Q: What does PBEsol give for tetragonal La<sub>2</sub>AsO<sub>2</sub> in No. 139?
A: The mean atomic volume is 20.7 Å³ per atom.

Task: estimate the MACE-MPA-0 (machine-learned potential) result for L12 PtFe<sub>3</sub> in No. 221.
Answer: mean atomic volume 13.1 Å³ per atom
In experiments on it, the volume is 14.49 Å³/atom (diffraction).

Task: estimate the optB86b-vdW result for Hf2Sn2PI in P4mm.
Answer: mean atomic volume 22.4 Å³ per atom

Task: estimate the MACE-MPA-0 (machine-learned potential) result for VNbO4 in Pmma (-3% uniaxial strain along [010]).
Answer: mean atomic volume 18.6 Å³ per atom

Task: estimate the rev-vdW-DF2 result for WTa3Se2Te6 in P3m1.
Answer: mean atomic volume 25.5 Å³ per atom

Q: What does rVV10 give for orthorhombic Ti<sub>2</sub>HfBa<sub>3</sub>O<sub>9</sub> in No. 35?
A: The mean atomic volume is 13.9 Å³ per atom.

Task: estimate the revPBE result for Zr3Cu in Pm-3m (-0.5% uniaxial strain along [111]).
Answer: mean atomic volume 20.4 Å³ per atom

Task: estimate the PET-OMAD-S (machine-learned potential) result for Hf2ZrO6 in Immm (at 9 GPa).
Answer: mean atomic volume 10.3 Å³ per atom

Task: estimate the rev-vdW-DF2 result for tetragonal MgSnS<sub>2</sub> in No. 99 (P = 4 GPa).
Answer: mean atomic volume 21.5 Å³ per atom

Q: What does PET-MAD-S 1.6 (machine-learned potential) give for Li2SbVO6 in R-3?
A: The mean atomic volume is 9.7 Å³ per atom.

Task: estimate the PBE result for orthorhombic Nb<sub>2</sub>HfPb<sub>3</sub>O<sub>9</sub> in No. 65 (+1% uniaxial deformation along [010]).
Answer: mean atomic volume 13.9 Å³ per atom

Task: estimate the SevenNet-l3i5 (machine-learned potential) result for NiAs-type MoN (under biaxial strain of +1.6% in the (11-20) plane).
Answer: mean atomic volume 10.3 Å³ per atom
Experimentally, unstrained MoN (P63mc) has a volume of 10.01 Å³/atom (diffraction).

Task: estimate the r²SCAN result for monoclinic Nb<sub>4</sub>Ta<sub>2</sub>C<sub>3</sub> in No. 12 (C2/m chemical order, 39% hetero-pairs).
Answer: mean atomic volume 14.0 Å³ per atom

Task: estimate the RPBE result for cubic LaTlCs<sub>2</sub>Cl<sub>6</sub> in No. 225.
Answer: mean atomic volume 41.6 Å³ per atom

Task: estimate the PBE result for monoclinic Mn<sub>2</sub>PBr in No. 8 (-1% uniaxial deformation along [100]).
Answer: mean atomic volume 19.8 Å³ per atom

Q: What does r²SCAN give for orthorhombic ordered Nb<sub>0.75</sub>Ta<sub>0.25</sub>O<sub>2</sub> in No. 21 (P = 16 GPa)?
A: The mean atomic volume is 11.0 Å³ per atom.

Task: estimate the PET-OMat-S (machine-learned potential) result for tetragonal Fe in No. 139 (under biaxial strain of -3.6% in the (110) plane) (remark: doubtful: it relaxed to a cell whose proportions differ from the given one's by over 8%).
Answer: mean atomic volume 10.1 Å³ per atom
Experimentally, unstrained Fe (Im-3m) has a volume of 11.76 Å³/atom (298 K, diffraction).

Task: estimate the PBEsol result for orthorhombic MgSiP<sub>2</sub> in No. 33.
Answer: mean atomic volume 20.8 Å³ per atom
Measurements on MgSiP2 (I-42d) find a volume of 20.65 Å³/atom (diffraction).

Q: What does PBE give for cubic ordered Sn<sub>0.125</sub>Si<sub>0.875</sub> in No. 215?
A: The mean atomic volume is 22.1 Å³ per atom.

Q: What does PBEsol give for rhombohedral SnPbSbCl in No. 160 (under biaxial strain of -1% in the (0001) plane)?
A: The mean atomic volume is 29.5 Å³ per atom.

Task: estimate the PET-OMat-S (machine-learned potential) result for hexagonal ZrBaSe<sub>3</sub> in No. 194.
Answer: mean atomic volume 29.0 Å³ per atom

Task: estimate the r²SCAN result for cubic Co<sub>2</sub>Hf in No. 227 (P = 6 GPa).
Answer: mean atomic volume 12.7 Å³ per atom
As measured, Co2Hf (Fd-3m) at ambient pressure has a volume of 13.68 Å³/atom (diffraction).

Task: estimate the MACE-MPA-0 (machine-learned potential) result for spinel V<sub>3</sub>O<sub>4</sub>.
Answer: mean atomic volume 11.5 Å³ per atom

Task: estimate the PET-OMat-S (machine-learned potential) result for trigonal PdNa<sub>2</sub>C<sub>2</sub> in No. 164 (under biaxial strain of -2% in the (0001) plane).
Answer: mean atomic volume 17.8 Å³ per atom